| Compound | Symmetry | System | Theory | Remark | Result | experimental value |
|---|---|---|---|---|---|---|
| CaZnOS | P63mc | - | DD-RSH-CAM | - | calculated smallest direct gap 4.891 eV | band gap = 4.27 eV (powder, diffuse reflectance) |
| Mn2CoNi3 | Cmmm | - | optB88-vdW | - | density of states within about 0.2 eV of the Fermi level 1.190 states/eV per atom; spin polarisation near the Fermi level 37.32 %; largest spin moment on one atom 2.765 μB | - |
| LiCoSe2 | R-3m | - | HSE | - | calculated smallest direct gap 1.982 eV | - |
| SrCaAl2O5 | Cm | - | GGA-PBEsol | - | onset of strong absorption (10 per μm) 5.048 eV; reflectance at 589 nm 10.25 %; refractive index at 589 nm 1.942; extinction coefficient at 589 nm 0.000; refractive index at 193 nm 2.355; extinction coefficient at 193 nm 0.369 | - |
| TiV5W2 | I4/mmm | - | r²SCAN-L | - | density of states within about 0.2 eV of the Fermi level 1.544 states/eV per atom | - |
| AgMnZnAsTe4 | I-4 | - | PET-OMat-S (machine-learned potential) | - | lowest optical phonon at the zone centre (negative if imaginary) 41.93 cm⁻¹ | - |
| Cs2TeO2F4 | I4/mmm | - | HLE16 | - | electron effective mass 2.41 electron masses | - |
| CaMg5Se6 | C2/m | - | GGA-PBEsol | without LO-TO splitting | highest zone-center phonon 315 cm⁻¹ | - |
| NaLaSn2O6 | P4/mmm | - | MACE-MPA-0 (machine-learned potential) | - | shear modulus (Hill average) 75.06 GPa; Young's modulus (Hill average) 193.6 GPa; elastic constant C11 280.2 GPa; elastic constant C12 75.96 GPa; elastic constant C13 99.44 GPa; elastic constant C33 270.2 GPa | - |
| In2GaAlSb4 | Amm2 | - | r²SCAN | - | lattice constant a 4.496 Å; lattice constant b 8.983 Å; lattice constant c 12.71 Å; density 5.263 g/cm³; mean distance to the nearest neighbour 2.719 Å; shortest distance from Sb to its first shell of neighbours 2.683 Å | - |
| Ga7P5As2 | I-4m2 | - | GFN1-xTB (tight binding) | - | volume 23 Å³ per atom | - |
| GeSi2 | P-3m1 | (0001) biaxial strain, ε = +1.2% | HSE | - | lattice constant a 3.927 Å; lattice constant c 19.17 Å; density 3.342 g/cm³; mean distance to the nearest neighbour 2.385 Å; shortest distance from Ge to its first shell of neighbours 2.406 Å; longest distance from Ge to its first shell of neighbours 2.466 Å | - |
| SnH3BrClF | Pnma | - | rVV10 | - | bulk modulus 6 GPa | - |
| Sr2IrPt3In4 | P-4m2 | - | r²SCAN | - | formation energy -0.7 eV per atom | - |
| CO2 | Pbcn | - | HSE06+D3 | - | calculated band gap 8.3 eV | - |
| BaYSi4 | P6/mmm | - | HSEsol | - | calculated band gap 0.0 eV | - |
| Zr5Sb4 | P63/mcm | - | r²SCAN | - | lattice constant a 8.816 Å; lattice constant c 5.958 Å; density 7.811 g/cm³; mean distance to the nearest neighbour 2.913 Å; shortest distance from Zr to its first shell of neighbours 2.885 Å; longest distance from Zr to its first shell of neighbours 3.132 Å | - |
| Nb2NiAs | P2_1/m | - | PET-OMat-S (machine-learned potential) | - | bulk modulus 182 GPa | - |
| MgNi6Ga | P4/mmm | - | GGA-PBEsol | - | transverse speed of sound in a polycrystal 3.123 km/s; elastic Debye temperature 462.9 K | - |
| MgAu2Ga | P6_3/mmc | (11-20) biaxial strain, ε = +0.5% | PET-OMat-S (machine-learned potential) | - | energy relative to the unstrained cell 0.377 meV/atom; mean in-plane stress, positive in tension 0.655 GPa | - |
| NbSi2 | Cmcm | - | OFR2 | - | density of states within about 0.2 eV of the Fermi level 0.403 states/eV per atom | - |
| HfPtVS6 | P312 | lattice parameters set to HfZrVS6 values | vdW-DF-C09 | - | density of states within about 0.2 eV of the Fermi level 0.429 states/eV per atom; spin polarisation near the Fermi level 98.56 %; largest spin moment on one atom 1.156 μB | - |
| BaZnSi | P63/mmc | +1.2% biaxial strain in the (10-10) plane | r²SCAN | - | density of states within about 0.2 eV of the Fermi level 0.245 states/eV per atom; energy relative to the unstrained cell 2.326 meV/atom; mean in-plane stress, positive in tension 1.198 GPa | - |
| Sc4FeCo3 | P4/mmm | - | GGA-PBEsol | - | magnetic moment 0.0 μB per atom | - |
| BaRu2Ge2 | Fddd | -1.5% biaxial strain in the (010) plane | PET-OMAD-S (machine-learned potential) | - | energy relative to the unstrained cell 5.236 meV/atom; mean in-plane stress, positive in tension -2.768 GPa | - |
| Cs2O | - | 2D sheet | GGA-PBEsol | without LO-TO splitting | highest zone-center phonon 322 cm⁻¹ | - |
| Ba4Pd | Pm-3m | - | GGA-PBEsol | - | density of states within about 0.2 eV of the Fermi level 0.858 states/eV per atom; shear modulus (Hill average) 9.58 GPa; Young's modulus (Hill average) 23.98 GPa; elastic constant C11 30.04 GPa; elastic constant C12 9.15 GPa; elastic constant C44 9.04 GPa | - |
| NaLaTi2O6 | P4/mmm | (100) biaxial strain, ε = -1% | PET-OMAD-S (machine-learned potential) | - | volume 11 Å³ per atom | - |
| Lu2NiIrAl4 | Amm2 | +3% biaxial strain in the (010) plane | r²SCAN | - | lattice constant a 7.146 Å; lattice constant b 3.964 Å; lattice constant c 10.22 Å; density 8.131 g/cm³; mean distance to the nearest neighbour 2.580 Å; shortest distance from Ni to its first shell of neighbours 2.470 Å | - |
| Sc3Ni2Cu | P-3m1 | (0001) biaxial strain, ε = -1.6% | HSE | - | calculated band gap 0.0 eV | - |
| Cd6S5Se | R3m | P = 0.5 GPa | GGA-PBEsol | - | electron effective mass 0.10 electron masses | - |
| BiSF | P3m1 | - | rev-vdW-DF2 | - | volume 21 Å³ per atom | - |